In2Ga2AlP5 (I-4m2) by r2SCAN -> volume per atom 22.3 Å³/atom
Ta3NbN4 (Pmm2) by r2SCAN -> mean density of states in a window of roughly ±0.2 eV centred on EF 0.032 states/eV per atom
Mg2TiGeO6 (R3) by PBEsol -> ne − no -0.219
In5ScN6 (P31m, no. 157) by AK13 -> conduction-band effective mass 0.22 m₀
PdGaTe4 (P-1) by r2SCAN (remark: doubtful: this method may have relaxed the cell to another structure than the given one) -> mean density of states in a window of roughly ±0.4 eV centred on EF 0.458 states/eV per atom, highest Γ-point phonon frequency of the simulation cell 175.0 cm^-1
nickel monoboride (NiB) (Cmcm, no. 63), uniaxial strain ε = -1.5% along [010] by HISS -> volume per atom 7.7 Å³/atom [lab value: unstrained NiB (Cmcm): volume 8.02 Å³/atom (diffraction)]
MoFe2Rh (I4/mmm) by LDA (remark: doubtful: it includes the strain energy of another functional's geometry) -> formation energy -0.05 eV/atom
KTlS (P3m1, no. 156) by LDA (remark: without LO-TO splitting) -> ω_max(Γ) 228 cm^-1
CaMgBiI (R-3m, no. 166) by LAK -> calculated minimum direct energy gap 1.796 eV
Be2Ru (P6_3/mmc, no. 194) by LDA -> mean density of states in a window of roughly ±0.4 eV centred on EF 0.603 states/eV per atom
ZrGeO4 (Cmmm), -3% biaxial strain in the (001) plane by HSE06 -> calculated electronic band gap 3.22 eV
ZnBiI (Cmcm, no. 63), uniaxial strain ε = -0.8% along [001] by r2SCAN+D3(BJ) -> distance from Zn to its farthest first-shell neighbor 2.696 Å, average transverse strain 0.323 %
HfAs2O6F2 (P-3m1, no. 164) by HSE06+D3 -> wavenumber of the lowest-lying optical phonon at the Brillouin zone centre (negative if imaginary) -43.40 cm^-1
Rb2LiYI6 (Fm-3m, no. 225) by r2SCAN (remark: without LO-TO splitting) -> ω_max(Γ) 194 cm^-1
BaBiBS4 (C2/m, no. 12) by HSE06 -> calculated minimum direct energy gap 2.957 eV [lab value: band gap 2.34 eV (experimental value quoted from Geng et al.)]
ordered Mg0.5Zn0.5O (P3m1, no. 156) by PBEsol (remark: without LO-TO splitting) -> ω_max(Γ) 535 cm^-1